DFT results

Crystal	Space group	System	Functional	Remark	WF [eV]	experimental value
HfSSe	-	neutral Se vacancy (site 1 of 3) in a sheet, 27-atom cell	DFT-PBEsol	-	5.0	-
B20 CoSi	P213	(001) surface, 17.7 Å film	DFT-PBE	-	4.5	CoSi (P213): work function 4.87 eV (polycrystal)
NiAgCu<sub>2</sub>	P2<sub>1</sub>/m, No. 11	(010) surface, film thickness 5.3 Å	DFT-PBEsol	-	4.4	-
AlVSe<sub>4</sub>	P2/m, No. 10	2D sheet, 1L	DFT (LDA)	doubtful	5.6	-
Fe<sub>2</sub>Co	-	(010) slab, t<sub>film</sub> ≈ 8 Å, surface ∥ parent {110}_cubic	DFT-r2SCAN	-	5.0	-
Hf<sub>2</sub>GaSi	Pmn2<sub>1</sub>, No. 31	(100) surface, film thickness 7.4 Å	DFT-PBEsol	-	4.1	-
fcc palladium	-	(111) surface, film thickness 6.7 Å	optB86b-vdW	-	5.5	work function 5.55 eV ((111) face)
MoSiC<sub>2</sub>	P3m1, No. 156	(11-20) surface, film thickness 7.7 Å	DFT (LDA)	-	4.9	-